First-principles data

With DFT-HSE06, we obtain for Ga3BAsBi3 [Cm, No. 8] a V/N of 26 Å3/atom.
With DFT-PBEsol, we obtain for In4BAs4Sb [R3m, No. 160] (pressurized to 3 GPa) a V/N of 25 Å3/atom.
Calculations on Ga3InAs2Sb2 [Pmm2, No. 25] with LDA+SOC yield a Debye temperature from elastic wave velocities of 260.3 K.
Calculations on In3Ga2As5 [R3m, No. 160] (ε_biax = +3% in the (0001) plane, all other strains zero) with N12 yield an E(ε) − E(0) of 18.28 meV/atom and a mean biaxial stress (tension positive) of 3.648 GPa.
Calculations on Co2Al3 [P-3m1, No. 164] with HISS yield a V/N of 13 Å3/atom.
With TASK, we obtain for Si3GeSn2 [I-4m2, No. 119] a harmonic mean of the directional hole effective masses of 0.132 m₀.
Calculations on Na2PtSe2 [Cmc21, No. 36] with r2SCAN+D3(BJ) yield an average high-frequency dielectric constant of 6.589 and a long-wavelength index of refraction (isotropic average) of 2.567.
Calculations on cubic antiperovskite Ca3AuN ([001] axis strained uniaxially by +2.4%) with HSE12s yield an average DOS within approximately ±0.2 eV of the Fermi level of 0.466 states/eV per atom, an E(ε) − E(0) of 3.480 meV/atom and a uniaxial stress (tension positive) of 2.033 GPa.
Calculations on Ru7Al2 [P-3m1, No. 164] with PET-OMat-S (machine-learned potential) yield a V/N of 14 Å3/atom.
With HISS, we obtain for HfZrTi2N4 [Cmmm, No. 65] a calculated energy band gap of 0.0 eV.
With HISS, we obtain for germanium oxide [I-4m2, No. 119] a calculated energy band gap of 7.0 eV. Experiment gives GeO2 (rutile, P42/mnm) a band gap of 4.68 eV (10 K, optical absorption).
With GW (G₀W₀@PBEsol), we obtain for In3GaAl2N6 [P3m1, No. 156] a calculated energy band gap of 1.4 eV.